Calculated properties

r²SCAN gives the (11-20) face of CoPt2Cu2 [#160] (d_slab = 4.0 Å) a DOS within ~0.2 eV of E_F of 0.591 states/eV per atom, an electron spin polarization in an energy window around E_F of -44.14 % and a maximum local spin moment of 2.176 μ_B.
GGA-PBEsol predicts that a (10-10)-cut slab of CrIr5 (film thickness ca. 12 Å, Miller–Bravais indices {11-20} in the underlying hexagonal lattice) has a unit cell dimension a of 4.295 Å, a lattice parameter b of 4.685 Å, an average nearest-neighbor distance of 2.586 Å and a thickness t measured between outermost atomic centres of 10.59 Å.
PET-MAD-S 1.6 (machine-learned potential) predicts that AgAu5Sn4Sb4 [#2] has a θ_D from the mean sound velocity of 167.7 K.
HSE06 gives the (001) surface of V11Fe [Immm] (18.6 Å film) a theoretical energy band gap of 0.00 eV.
LDA gives the (110) surface of Ag2Cu7 [Immm] (4.2 Å film) a WF of 5.08 eV.
GGA-PBEsol predicts that Li2BaSrBi2 [#164] has a θ_D from the mean sound velocity of 209.7 K.
r2SCAN+D4 gives InGaNAs [#26] a volume of 18.5 Å³/atom.
GGA-PBEsol gives potassium uranate [#139] a volume of 17.5 Å³/atom. As measured, K2UO4 (I4/mmm) has a volume of 17.62 Å³/atom (diffraction).
GGA-PBEsol gives Al_Sb⁰ (site 3 of 5) in Ga5AlPSb5 [#1] (24-atom host supercell, chemical potentials taken from the elemental phases) a ΔE_f of 1.60 eV.
HSE06 predicts that a neutral Ga vacancy (site 3 of 3) in Ga3AlNAs3 [Pm] (32-atom cell, from the pure elements) (remark: doubtful: it includes the strain energy of another functional's geometry) has a ΔE_f of 2.92 eV.
MACE-MPA-0 (machine-learned potential) predicts that ScAgGa [#189] has a min. optical phonon freq. at Γ (imag. as negative) of 61.88 cm^-1.
r²SCAN gives the (101) surface of PtAuSn4 [P4/mmm] (7.6 Å film) an average nearest-neighbor distance of 2.796 Å, a separation of the film's two opposite outermost atomic planes of 5.762 Å and a minimum distance between any two atoms of 2.727 Å.
r²SCAN gives Rh_Nb in beta-diniobium carbide (1-in-18 replacement) a unit cell dimension a of 5.402 Å, a c of 4.944 Å, a ⟨d_NN⟩ (dopant site, 3-fold coordination) of 2.154 Å and a volume change per atom of -1.129 %.
GGA-PBEsol gives Ba4TeSI2 [#65] a DOS within ~0.4 eV of E_F of 0.374 states/eV per atom.
vdW-DF3-opt2 predicts that TiCo2Al3 [P4/mmm] has a DOS within ~0.4 eV of E_F of 0.601 states/eV per atom.
r²SCAN gives the (100) face of Cs2CuAuI6 [#139] (d_slab = 8.1 Å) a surface energy γ of 0.09 J m⁻².
r2SCAN+D3(BJ)-ATM gives the (100) face of Ra2TeF2 [#139] (d_slab = 4.4 Å) an E_vac − E_VBM of 3.41 eV.
PET-MAD-S 1.6 (machine-learned potential) gives rubidium copper trifluoride [#140] a second-order elastic constant C44 of 32.94 GPa, a highest phonon frequency at q = 0 for the cell used in the calculation of 495.8 cm^-1, a Poisson's ratio (Hill) of 0.318, a v_L (polycrystal) of 3.678 km/s, a transverse acoustic velocity v_T in polycrystalline form of 1.899 km/s and a θ_D from the mean sound velocity of 262.2 K.
r²SCAN gives Si_B in CaInB2O6 [#148] (1-in-8 replacement) a substitution energy of -1.79 eV.
HSE06 gives the (001) face of La3In2Ga2 [#12] (d_slab = 7.8 Å) a theoretical energy band gap of 0.00 eV.
r²SCAN gives the (010) face of Y2CuGe6 [#38] (d_slab = 8.0 Å) a theoretical energy band gap of 0.00 eV.
MS1 gives the (101) face of RuRh2Ga3 [#123] (d_slab = 8.5 Å) a WF of 4.20 eV.
r²SCAN gives the (110) face of Ti3FeN [#63] (d_slab = 11.4 Å) a DOS within ~0.2 eV of E_F of 0.727 states/eV per atom.
WC gives V_Fe⁰ in SrLaFeSnO6 [#7] (40 atoms/cell) (remark: not the ground state) a theoretical electronic gap between occupied and empty levels of 0.117 eV.